Calculations on Zn2GeS4 (space group I-42m) with r2SCAN yield a mean atomic volume of 21.2 Å^3/atom.
Calculations on WInO4 (space group C2/m) with PET-OMat-S (machine-learned potential) (remark: doubtful: it relaxed to a cell whose proportions differ from the given one's by over 8%) yield a mean atomic volume of 12.7 Å^3/atom.
With vdW-DF, we obtain for RbTlPdF3Br (space group Pm) (-2% equibiaxial strain in (001)) a mean atomic volume of 24.2 Å^3/atom.
Calculations on SrMg6Ga2 (space group P4/mmm) with SCAN yield a mean atomic volume of 23.4 Å^3/atom.
Calculations on anatase-type SnO2 (space group I41/amd) with SevenNet-l3i5 (machine-learned potential) yield a mean atomic volume of 14.2 Å^3/atom. When SnO2 (P42/mnm) is measured, the volume is 11.92 Å³/atom (diffraction).
Calculations on ordered In0.8Ga0.2As0.2Sb0.8 (space group Imm2) with PBE0 yield a mean atomic volume of 32.3 Å^3/atom.
With MS-PBEl, we obtain for Mg2Y3Sc (space group P4/mmm) (uniaxial strain ε = +3% along [100]) a mean atomic volume of 28.8 Å^3/atom.
Calculations on ordered Ba0.5Sr0.5Ag2GeSi (space group Amm2) with r2SCAN+rVV10 yield a mean atomic volume of 21.3 Å^3/atom.